Computed values

Mg4CdZnO6 (space group P-3m1)
functional: GGA-PBEsol
hole mass (harmonic mean over directions): 1.232 m_e
shear modulus (Hill average): 89.02 GPa
Young's modulus (Hill average): 225.4 GPa
elastic constant C11: 289.8 GPa
elastic constant C12: 96.96 GPa

tetragonal PtMg (space group P4/mmm, No. 123)
functional: r²SCAN-L
remark: doubtful
mean Fermi velocity: 10.61 10⁵ m/s

10H-SiC (space group P3m1), -0.5% uniaxial strain along [0001]
functional: r²SCAN
lattice constant a: 3.079 Å
lattice constant c: 25.06 Å
density: 3.236 g/cm³
mean distance to the nearest neighbour: 1.882 Å
shortest distance from Si to its first shell of neighbours: 1.881 Å
longest distance from Si to its first shell of neighbours: 1.887 Å
experiment: unstrained SiC (10H, P3m1): a = 3.08, c = 25.18 Å; unstrained SiC (phase not stated): density 3.22 g/cm³ (whisker)

A-type Y2O3 (space group P-3m1, No. 164), +1.5% [1-100] uniaxial strain
functional: r²SCAN
remark: without LO-TO splitting
highest zone-center phonon: 507 cm-1
experiment: unstrained Y2O3 (Ia-3): highest zone-centre phonon 592 cm⁻¹ (powder, Raman)

SnGe4Si (space group Imm2), at 1.5 GPa
functional: HSE12s
theoretical smallest direct gap: 0.665 eV

Zn3HgS3Se (space group Pm)
functional: r²SCAN+D4
hole mass (harmonic mean over directions): 0.363 m_e

monoclinic CaSrBaTeO6 (space group Cm, No. 8)
functional: GGA-PBEsol
formation energy: -2.5 eV/atom

TaVN (space group P31m)
functional: r²SCAN-L
formation energy: -1.0 eV/atom

tetragonal Zn2ZrGe (space group I4/mmm, No. 139)
functional: MS-PBEl
volume: 17 Å³/atom

orthorhombic InAl3Ta2 (space group Fmmm, No. 69)
functional: GGA-PBEsol
theoretical band gap: 0.0 eV

triclinic SbPO2F6 (space group P-1, No. 2)
functional: r²SCAN+D3(BJ)
lowest optical phonon at the zone centre (negative if imaginary): 37.50 cm⁻¹

trigonal SnGeSi (space group P-3m1, No. 164)
functional: r²SCAN+SOC
density of states within about 0.2 eV of the Fermi level: 0.022 states/eV per atom

cubic CuPdLaCa (space group F-43m, No. 216)
functional: revTPSS
density of states within about 0.2 eV of the Fermi level: 0.642 states/eV per atom
mean Fermi velocity: 5.026 10⁵ m/s

YRuGe3 (space group I4mm)
functional: HSE
elastic constant C33: 180.6 GPa
elastic constant C44: 43.54 GPa
Poisson's ratio (Hill average): 0.321
longitudinal speed of sound in a polycrystal: 4.947 km/s
transverse speed of sound in a polycrystal: 2.540 km/s
elastic Debye temperature: 318.8 K

orthorhombic Zn2LiNaK2Te4 (space group C222, No. 21)
functional: r²SCAN
lowest optical phonon at the zone centre (negative if imaginary): 55.19 cm⁻¹
mean electronic relative permittivity: 5.534
long-wavelength refractive index (mean over directions): 2.352

MgAg2SnTe4 (space group P-42m)
functional: SevenNet-l3i5 (machine-learned potential)
lowest optical phonon at the zone centre (negative if imaginary): 14.77 cm⁻¹